First-principles data

## CaF2-type platinum dialuminide, 3 GPa
EAM (force field) results
volume: 16.5 Å³/atom
measured: PtAl2 (Fm-3m) at ambient pressure: volume 17.20 Å³/atom (diffraction)

## Bi2CaPb2 (P-3m1)
DFT-PBEsol results
volume: 34.7 Å³/atom

## Lu (P63/mmc)
r2SCAN+rVV10 results
volume: 28.7 Å³/atom
measured: volume 29.69 Å³/atom (diffraction)

## graphite (carbon) (P63/mmc), +1.2% (0001) biaxial strain
rev-vdW-DF2 results
volume: 8.9 Å³/atom
measured: unstrained C (P63/mmc): volume 8.82 Å³/atom (diffraction)